Simulation summary

compound, symmetry, case, theory, result, experimental value
2H-ScCuO₂, "P6₃/mmc, #194", -, PBEsol, atomic volume 12.6 Å^3/atom, "volume 12.78 Å³/atom (11 K, diffraction)"
cassiterite (SnO₂), -, (001) in-plane biaxial strain of -0.8%, PET-MAD-S 1.6 (machine-learned potential), energy difference ΔE with respect to the unstrained lattice 1.549 meV per atom; half-trace of the in-plane stress tensor (compression negative) -2.609 GPa, -